Task: estimate the HSE06@PBE result for In4Al2P3As3 [Pmm2] ((001) biaxial strain, ε = -3%).
Answer: computed lowest direct band-gap energy E_dir 1.411 eV

Q: What does optB88-vdW give for ordered CdS0.1Se0.9 [Cm] (under +4.5% shear between [010] and [100])?
A: The electron effective mass is 0.06 m_0.

Q: What does DFT-r2SCAN give for In2Ge2O7 [Fd-3m] (-1% biaxial strain in the (001) plane)?
A: The computed VBM–CBM gap is 2.13 eV.
In the lab, unstrained In2Ge2O7 (C2/m) shows a band gap of 4.43 eV.

Q: What does AM05 give for Sr2ZrNbO6 [I4/m]?
A: The heat of formation is -3.24 eV per atom.

Task: estimate the PET-OMat-S+D3(BJ) (machine-learned potential) result for ordered AlP0.6As0.4 [I-4m2].
Answer: elastic constant C44 57.59 GPa, polycrystalline Poisson's ratio ν (Hill average) 0.275, estimated Vickers hardness (empirical correlation) 6.586 GPa, speed of sound (longitudinal, polycrystalline) 6.895 km s⁻¹, transverse wave speed cT in a polycrystalline solid 3.842 km s⁻¹ and Debye characteristic temperature from elastic data 460.0 K

Q: What does LDA (VWN) give for hexagonal diamond (C) (at a pressure of 6 GPa)?
A: The electron effective mass is 0.37 m_0.
When C (diamond, Fd-3m) at ambient pressure is measured, the electron mass is 0.386 m_e (single crystal, conductivity, time-resolved cyclotron resonance).

Q: What does DFT-PBE give for body-centered cubic Li?
A: The unit cell dimension a is 3.429 angstrom, the volumetric mass density is 0.572 g/cm³ and the mean nearest-neighbour (NN) spacing is 2.969 angstrom.
Experiment gives Li (Im-3m) a = 3.5 Å (bcc, 298 K) and a density of 0.534 g/cm³ (bc cubic, 293 K).

Task: estimate the SevenNet-0 (machine-learned potential) result for Sc2TaNbO8 [P2] (remark: without LO-TO splitting).
Answer: ω_max(Γ) 782 1/cm

Task: estimate the DFT-PBE result for NiAs-type NiSe.
Answer: density of states N(E) averaged over approximately EF ± 0.2 eV 0.708 states/eV per atom

Task: estimate the vdW-DF-cx result for SnGeSi4O12 [C2].
Answer: heat of formation -2.28 eV per atom

Task: estimate the AM05 result for rock-salt YAs [Fm-3m].
Answer: heat of formation -1.62 eV per atom
Experimentally, YAs (Fm-3m) has a formation enthalpy of -77.4 kcal/mol (NaCl structure).

Q: What does DFT-PBE give for ZrWGeSi3 [Amm2]?
A: The average volume per atom is 15.5 Å³/atom.

Task: estimate the DFT-HSE06 result for rhombohedral BaTiO3 (+2% strain along the [0001] axis, no transverse cell relaxation).
Answer: computed VBM–CBM gap 4.13 eV
In the lab, unstrained BaTiO3 (tetragonal, P4mm) shows a band gap of 3.3 eV.

Q: What does DFT (LDA) give for CaMg2Bi2 [P-3m1]?
A: The heat of formation is -0.62 eV per atom.

Task: estimate the DFT (LDA) result for AuGaNI [R3m].
Answer: density of states N(E) averaged over approximately EF ± 0.2 eV 0.322 states/eV per atom and ⟨vF⟩ 6.428 10⁵ m/s

Task: estimate the DFT-PBE result for MoAl2 [I41/amd] (at a pressure of 6 GPa) (remark: doubtful: the average over energy may be far from the value at the Fermi level itself, and can even change the other way).
Answer: density of states N(E) averaged over approximately EF ± 0.4 eV 0.755 states/eV per atom

Q: What does optB86b-vdW give for HfGeSi2O8 [Pm] ((010) biaxial strain, ε = +3%)?
A: The electron effective mass is 0.56 m_0.

Task: estimate the DFT-PBE result for CuPt-ordered In0.5Ga0.5Sb.
Answer: lowest optical phonon frequency at Γ (imaginary shown as negative) 35.13 1/cm

Q: What does DFT-PBEsol give for ordered Sn0.2Si0.8C [Imm2] ((001) biaxial strain, ε = +1%) (remark: doubtful)?
A: The static εr is 11.4.

Task: estimate the PBE+U result for Na4BiFe3O8 [R-3m].
Answer: unit cell dimension a 6.412 angstrom and c 16.41 angstrom

Task: estimate the PBE0 result for wurtzite InAs [P63mc].
Answer: computed VBM–CBM gap 0.85 eV
In the lab, InAs (wurtzite, P63mc) shows a band gap of 0.44 eV (nanostructure, 300 K, polarized photocurrent spectroscopy).

Q: What does SevenNet-l3i5 (machine-learned potential) give for Ga3Al2As4Sb [R3m] ((0001) biaxial strain, ε = +0.8%)?
A: The average volume per atom is 25.1 Å³/atom.

Q: What does DFT-PBE give for MoSb [P63/mmc]?
A: The density of states N(E) averaged over approximately EF ± 0.2 eV is 0.657 states/eV per atom.

Q: What does LAK give for Ba2SnPbO6 [P4/mmm] (-3% biaxial strain in the (100) plane)?
A: The computed lowest direct band-gap energy E_dir is 1.223 eV.

Q: What does vdW-DF2 give for 4H-Au?
A: The density of states N(E) averaged over approximately EF ± 0.2 eV is 0.291 states/eV per atom.

Task: estimate the DFT-r2SCAN result for a 2D sheet of HfTiSe3Te (remark: doubtful).
Answer: workfunction 5.08 eV

Q: What does DFT-PBE give for Cs2Pb2Cl3Br3 [Pmmm]?
A: The orientationally averaged effective hole mass (harmonic average) is 0.144 m_0.

Task: estimate the DFT-r2SCAN result for B5P3As2 [R3m] ((0001) biaxial strain, ε = +1%).
Answer: computed lowest direct band-gap energy E_dir 2.904 eV

Task: estimate the PET-OMat-S (machine-learned potential) result for HfSiC2 [Pm].
Answer: shear modulus (VRH average) 132.5 GPa and Hill-averaged Young's modulus 320.0 GPa

Task: estimate the DFT (LDA) result for Hf2NbN3 [Cmcm] (remark: doubtful: it includes the strain energy of another functional's geometry).
Answer: heat of formation -2.17 eV per atom

Q: What does DFT-PBEsol give for CsRbO [F-43m]?
A: The elastic constant C44 is 0.41 GPa.

Q: What does PET-OMat-S (machine-learned potential) give for Y3Sc2GaN6 [P3m1]?
A: The lowest optical phonon frequency at Γ (imaginary shown as negative) is 53.64 1/cm.